First-principles data

Within PBEsol, PbGeSTe (space group No. 160) is found to have a min. optical phonon freq. at Γ (imag. as negative) of 61.76 cm⁻¹.
Within HSE06@PBE, alpha-LiH2N is found to have a calculated band gap of 4.85 eV.
Within PET-OMat-S (machine-learned potential), GaAlO3 (space group No. 146) is found to have a V/N of 9.8 Å^3/atom.
Within revPBE+D3(BJ), wurtzite aluminum antimonide (space group No. 186) (-1.5% uniaxial deformation along [0001]) (remark: without LO-TO splitting) is found to have an ω_max(Γ) of 341 cm⁻¹. In experiments on unstrained AlSb (F-43m), the highest zone-centre phonon is 319 cm⁻¹ (infrared reststrahlen reflectivity).
Within PET-MAD-S 1.6 (machine-learned potential), ZrSi5N8 (space group No. 6) is found to have a formation energy per atom of -1.22 eV per atom.
Within PBEsol, half-Heusler CePdBi is found to have a magnetic moment of 0.33 μ_B/atom.
A nanosheet of AsSbSeTe2 was studied in PBE, where its ionization potential equals 4.94 eV.
Within PBE+D3, dicesium trisulfide (space group No. 36) is found to have an electron effective mass m* of 0.69 mₑ.